tetragonal HfNbTi2O8 in #89, -2.4% equibiaxial strain in (100), other strain components zero by PBEsol (remark: doubtful: the cells may differ in a second way, such as a distortion that only some of them made, so their differences needn't come from the stated change) → mean density of states in a window of roughly ±0.4 eV centred on EF 0.297 states/eV per atom, spin polarization P close to the Fermi level 67.18 %, ΔE vs. the undeformed cell 22.66 meV atom⁻¹, average in-plane stress (tensile positive) -15.57 GPa
FeSi-type RuSi by PBEsol → formation energy from the elements -0.68 eV per atom [experiment: RuSi (phase not stated): formation enthalpy = -67 kJ/mol (298 K)]
triclinic Sn2Ge5Si5 in #1, shear strain of +1.5% between the [010] and [001] directions by PET-OMAD-S (machine-learned potential) → ΔE vs. the undeformed cell 0.406 meV atom⁻¹, shear stress component 0.369 GPa
monoclinic LiPS3 in #12, -1% uniaxial strain parallel to [010] by PBE → a-axis lattice constant 11.32 Å, length of lattice vector b 7.097 Å, lattice parameter c 6.753 Å, ρ_calc 2.035 g/cm^3, mean nearest-neighbour distance 2.146 Å, minimum first-shell distance around P 1.998 Å [experiment: LiPS3 (C2/m): a = 11.116, b = 7.007, c = 6.525 Å (powder diffraction, on the paper's own axes)]